crystal  space group  case  functional  remark  result  lab value
Ca3Hf3Ge2C2  No. 115  -  PET-MAD-S 1.6 (machine-learned potential)  -  lowest optical phonon at the zone centre (negative if imaginary) 48.24 cm⁻¹  -
Ag2MnSiO4  No. 164  (0001) in-plane biaxial strain of +4.5%  PBE+D3(BJ)  -  net moment 0.35 μB/atom  -
tungsten disulfide  -  sheet  HSEsol  -  calculated band gap 2.28 eV  -
rubidium bromide  No. 221  (001) in-plane biaxial strain of -2%  LDA  -  lowest optical phonon at the zone centre (negative if imaginary) 95.38 cm⁻¹; mean electronic relative permittivity 3.223; long-wavelength refractive index (mean over directions) 1.795; birefringence (extraordinary less ordinary index) 0.003  unstrained RbBr (Fm-3m): refractive index = 1.553 (powder, at 589 nm, grain immersion in white light); unstrained RbBr (NaCl type, Fm-3m): electronic permittivity = 2.3 (infrared reflectivity oscillator fit)
InGa3Sb2P6  No. 115  lattice parameters set to InGa3Al2P6 values  PBEsol  -  calculated band gap 0.00 eV  -
Ag4GaAl7  No. 160  -  MACE-MPA-0 (machine-learned potential)  -  energy of formation 0.01 eV/atom  -
α-tungsten trioxide  No. 129  +1.5% biaxial strain parallel to (001), zero out-of-plane strain  PET-OMat-S (machine-learned potential)  doubtful  energy relative to the unstrained cell 11.84 meV/atom; mean in-plane stress, positive in tension 8.726 GPa  -
Na3As-type sodium antimonide  -  -  LDA  -  volume 27.4 Å³/atom  volume = 29.48 Å³/atom (diffraction)
sodium lanthanum titanate  No. 123  -  PBEsol  -  energy of formation -3.11 eV/atom  -
silver diphosphide  No. 14  (001) in-plane biaxial strain of -2%  PBEsol  doubtful  mean electron mass 0.44 m_e  -
Ba3AsPO8  No. 160  uniaxial [0001] strain of +4.5%  GLLB-SC  -  mean electron mass 0.56 m_e  -
trigonal selenium  No. 154  (0001) in-plane biaxial strain of +1%  LDA (VWN)  -  calculated band gap 0.85 eV  unstrained Se (gray, helical chains, P3121): band gap = 1.84 eV